{"compound": "Ir", "method": "DFT (PBE)", "D(E) averaged from about 0.2 eV below to about 0.2 eV above EF [states/eV per atom]": 0.975, "arithmetic mean of the Voigt and Reuss shear moduli [GPa]": 221.6, "E_VRH [GPa]": 548.7, "elastic constant C11 [GPa]": 587.1, "elastic constant C12 [GPa]": 230.3, "elastic constant C44 [GPa]": 256.2, "experiment": "shear modulus 220.41 GPa (298 K, average of experimental values), Young's modulus 528 GPa (fcc), C11 580 GPa (single crystal, 300 K), C12 242 GPa (fcc, 298 K), C44 270 GPa (0 K)"}
{"compound": "Co2GeIn", "space_group": "Fm-3m", "method": "DFT (PBEsol)", "lowest zone-centre optic mode frequency (negative when imaginary) [1/cm]": 158.4}